## B1 zinc(II) oxide(0 0 1) surface, thickness t = 6.4 Å
PW91 results
E_vac − E_VBM: 5.12 eV
experiment: ZnO (P63mc): ionisation energy 7.92 eV

## iron cobalt boride FeCo₂B in Pnma
LDA results
density of states N(E) averaged over approximately EF ± 0.4 eV: 1.027 states/eV per atom
spin polarisation of the electronic states near the Fermi level: -43.87 %
largest atomic spin magnetic moment: 2.142 μ_B

## Cd3HgSeS3 in Pm
PW91 results
electron band mass: 0.06 m_e

## BaLaGaO4 in I4mm, (100) surface, 9.9 Å film
PBE results
average nearest-neighbour interatomic distance: 2.137 Å
slab thickness d between the centres of the outermost atoms: 8.513 Å
minimum interatomic distance: 1.863 Å

## ZrSnS₂Se₂ in Cm, 2D sheet, 1-layer slab
rev-vdW-DF2 results
computed band gap: 0.00 eV

## WMoGe2Si2 in P4mm, Nb substituting for W, 1 in 4
SCAN results
remark: doubtful: it includes the strain energy of another functional's geometry
ΔE_sub: -0.86 eV

## Ti2GaAl in Pmmm, (110) surface, 9.2 Å film
r²SCAN results
remark: doubtful: it includes the strain energy of another functional's geometry
surface energy γ: 1.79 J/m²

## CoCuAl intermetallic in F4̄3m, (1 1 0) face, thickness t = 5.8 Å
PBEsol results
remark: doubtful
average nearest-neighbour interatomic distance: 2.333 Å
slab thickness d between the centres of the outermost atoms: 4.560 Å
minimum interatomic distance: 2.240 Å

## TiMoN2 in P-6m2, (11-20) surface, 4.3 Å film
PET-OMAD-S (machine-learned potential) results
surface energy γ: 2.79 J/m²

## A15 V3Sn in Pm-3n
PBE results
volume: 15.3 Å^3/atom
experiment: volume 15.44 Å³/atom (diffraction)

## HfTiGa4 in I-4m2, neutral Ti vacancy, 24-atom cell, from the pure elements
PET-OMAD-S (machine-learned potential) results
ΔEf: 1.97 eV

## ordered Ta₀.₅Nb₀.₅WSi₄ in P1̄
PET-MAD-S 1.6 (machine-learned potential) results
ΔHf: -0.36 eV per atom

## ordered Mg₀.₅Zn₀.₅O(112̄0) surface in P3m1, thickness t = 4.9 Å
PET-OMat-S (machine-learned potential) results
surface energy γ: 1.15 J/m²

## ferroelectric orthorhombic hafnium dioxide
MACE-MPA-0 (machine-learned potential) results
volume: 11.2 Å^3/atom
experiment: HfO2 (P21/c): volume 11.53 Å³/atom (diffraction)

## yttrium cobaltite (YCoO₃) in R3̄c
PBEsol results
lattice constant a: 5.329 Å
lattice parameter c: 12.14 Å
ρ_calc: 6.535 g/cm^3
average nearest-neighbour interatomic distance: 1.959 Å
minimum interatomic distance: 1.899 Å

## Ni2CuAl3 in Cmmm, neutral Cu-on-Ni antisite, 24-atom cell, from the pure elements
PET-OMat-S (machine-learned potential) results
ΔEf: 0.91 eV

## silver copper oxide AgCu₇O₄ in R3̄m, neutral Cu vacancy (site 3 of 3), pure-element reservoirs, 24-atom supercell
PET-OMat-S (machine-learned potential) results
ΔEf: 0.50 eV

## scandium copper indium oxide ScCu₃In₂O₆ in C2/m, (0 1 0) face, thickness t = 4.9 Å
PBE+U results
electron affinity: 3.73 eV

## calcium selenite (CaSeO₃) in Pnma
PBE results
mh* (harmonic average over directions): 1.832 m_e

## Ruddlesden-Popper Ba2PbO4 in I4/mmm, F substituting for O (2-fold site), 25% F
LDA results
computed E_gap (HOMO-LUMO): 0.000 eV

## MoGeSi in I4mm, (100) surface, 4.9 Å film
PET-MAD-S 1.6 (machine-learned potential) results
surface energy γ: 2.29 J/m²

## α-Sn in Fd-3m
LDA results
volume: 33.0 Å^3/atom
experiment: volume 34.19 Å³/atom (diffraction)

## gamma-tin(II) fluoride(0 0 1) surface, thickness t = 6.1 Å
PBEsol results
surface energy γ: 0.39 J/m²

## carbon (C) in R3̄
r²SCAN results
lattice constant a: 6.353 Å
lattice parameter c: 3.871 Å
ρ_calc: 3.538 g/cm^3
average nearest-neighbour interatomic distance: 1.490 Å
smallest separation between two non-hydrogen atoms: 1.475 Å
experiment: C (phase not stated): density 3.5 g/cm³ (293 K, higher of two allotrope values)